As measured, Ga0.5In0.5As (alloy, F-43m) has a band gap of 0.72 eV (polycrystal, 300 K, direct, n = 5e16 to 2.5e18 cm-3, photoconductivity). At the HSE06 level, InGaAs2 in P3m1 (-0.75% biaxial strain in the (11-20) plane) shows a calculated smallest valence-to-conduction band gap at the same k-point of 0.442 eV.
In the lab, unstrained PtSn4 (Ccce) shows a volume of 23.39 Å³/atom (diffraction). At the PBEsol level, PtSn4 in Ccce, No. 68 ((001)-plane biaxial strain: +2%) shows a mean atomic volume of 24.0 Å³ per atom.
In experiments on N4Si3 (P63/m), the highest zone-centre phonon is 1047 cm⁻¹ (Raman). According to PBE, β-N4Si3 in P6_3/m, No. 176 (remark: without LO-TO splitting) has a highest phonon wavenumber at q = 0 (without LO–TO splitting) of 1027 cm-1.
According to LDA, AuPdSn8 in C222, No. 21 (under uniaxial strain of +3% in the [010] direction) has a maximum distance from Pd to its first-shell neighbors of 2.774 Å and a mean ε_trans of -0.967 %.
At the HSEsol level, CaFe2S4 in I4_1/amd, No. 141 (P = 9 GPa) shows a largest atomic spin magnetic moment of 1.199 μ_B.
According to PBE, PtNi3Ga4 in Cmmm (remark: doubtful: it includes the strain energy of another functional's geometry) has a formation energy from the elements of -0.37 eV/atom.
According to MACE-MPA-0 (machine-learned potential), cubic CsPbF3 in Pm-3m (-1.5% biaxial strain in the (001) plane) has a total energy per atom referenced to zero strain of 3.103 meV atom⁻¹ and a mean in-plane normal stress in the tension-positive convention of -1.450 GPa.
At the rev-vdW-DF2 level, ordered SnS0.75Te1.25 in Pm, No. 6 shows a density of states N(E) averaged over approximately E_F ± 0.4 eV of 0.397 states/eV per atom.
When unstrained Ag3Sb (Pmm2) is measured, the volume is 18.69 Å³/atom (diffraction). According to optB88-vdW, Ag3Sb in Pmm2, No. 25 (under uniaxial strain of -1% in the [001] direction) has a mean atomic volume of 20.8 Å³ per atom.
Measurements on unstrained GaP (F-43m) find a smallest direct gap of 2.78 eV (298 K, at zone centre). According to HSE06@PBE, GaP ((001)-plane biaxial strain: -2%) has a calculated smallest valence-to-conduction band gap at the same k-point of 2.585 eV.
At the vdW-DF-cx level, Li4PCl in R-3m shows a calculated smallest valence-to-conduction band gap at the same k-point of 0.656 eV.
According to MACE-MPA-0 (machine-learned potential), ordered Cd0.5Zn0.5S in P-4m2, No. 115 (uniaxially strained by -4.5% along [100], zero transverse strain) has a total energy per atom referenced to zero strain of 15.20 meV atom⁻¹ and a uniaxial stress (tension positive) of -4.862 GPa.
At the PBE+U level, CdCu2Eu2 in P4/mbm, No. 127 shows a formation energy from the elements of -0.17 eV/atom.
At the PBEsol level, GeSi2N4 in Imma (+3.38% shear strain between [010] and [001]) shows a total energy per atom referenced to zero strain of 9.050 meV atom⁻¹ and a tangential stress of 9.684 GPa.
According to PBEsol, AlGaO3 in Cm, No. 8 ((001)-plane biaxial strain: +2%) (remark: doubtful) has a hole effective mass (harmonic mean over directions) of 5.138 mₑ.
According to PBEsol, Hf2NiCu in Amm2 (+0.5% biaxial strain in the (001) plane) (remark: doubtful) has a mean in-plane normal stress in the tension-positive convention of 1.044 GPa.
At the r2SCAN level, SnSi2GeO8 in C2 shows a mean atomic volume of 15.1 Å³ per atom.
At the PBE level, ordered Ga0.5Al0.5Sb0.25As0.75 in Cm, No. 8 shows a formation energy from the elements of -0.34 eV/atom.
At the PET-OMat-S (machine-learned potential) level, NbSiC2 in P63mc shows a lowest zone-center optical phonon frequency (negative if imaginary) of 78.33 cm-1.
According to PBEsol, AgCs3O in P6_3/mmc, No. 194 ((10-10) biaxial strain, ε_∥ = -3%, ε_⊥ = 0) (remark: doubtful) has a hole effective mass (harmonic mean over directions) of 1.042 mₑ.
According to PBE, ordered Sn0.5Ge0.5Te in P4/mmm, No. 123 ((100)-plane biaxial strain: +2%) has a mean atomic volume of 31.5 Å³ per atom.
At the PBE level, Br2ClCsPb in P4/mmm, No. 123 (under uniaxial strain of -1.5% in the [100] direction) shows a unit-cell edge length c of 12.05 Å, a ρ_calc of 4.327 g cm⁻³, a mean NN distance of 3.163 Å, a minimum distance from Br to its nearest neighbors of 2.894 Å, a maximum distance from Br to its first-shell neighbors of 3.035 Å and a mean ε_trans of 0.212 %.
Experimentally, unstrained FeSi (P213) has a smallest direct gap of 0.08 eV (single crystal, 4.2 K, infrared reflectivity and THz spectroscopy). According to HSE06, ε-FeSi in P213 (+1% biaxial strain in the (111) plane, other dimensions held) (remark: doubtful: the k-points may have missed a band edge, or a crossing of bands) has a calculated smallest valence-to-conduction band gap at the same k-point of 1.460 eV.
At the PBE level, ordered GaP0.5As0.25Sb0.25 in Amm2, No. 38 (at the lattice parameters of In4P2AsSb) shows a mean NN distance of 2.632 Å and an average distance from the Ga site to its 4 nearest neighbors of 2.681 Å.